Crystal	Symmetry	Theory	Volume [Å³/atom]	expt.
K2TaBiO6	Fm-3m	DFT-PBE	14.0	-
ScIn2Al3N6	P31m	optB88-vdW	13.1	-
GeSiO4	C2221	DFT-PBEsol	14.5	-
ordered Cd0.75Zn0.25S	Pmm2	DFT-PBEsol	23.3	-
Ba2SrTi3O9	Cmmm	MACE-MPA-0 (machine-learned potential)	12.8	-
Mg6Te5Se	P31m	DFT-PBEsol	32.1	-
PtPdSi2	Pmc2_1	DFT-PBEsol	14.7	-
TlBiSe2 (thallium bismuth selenide)	R-3m	MACE-MPA-0 (machine-learned potential)	31.1	-
ordered Cd0.5Zn0.25Hg0.25S0.25Se0.75	Pm	Stillinger-Weber (force field)	25.7	-
YIn2Ga9N12	P1	DFT-PBE	12.9	-
ordered PbZr0.5Ti0.5O3	I4/m	DFT (r2SCAN)	13.1	-
LiOH (lithium hydroxide)	P4/nmm	SevenNet-l3i5+D3(BJ) (machine-learned potential)	8.4	volume 9.08 Å³/atom (diffraction)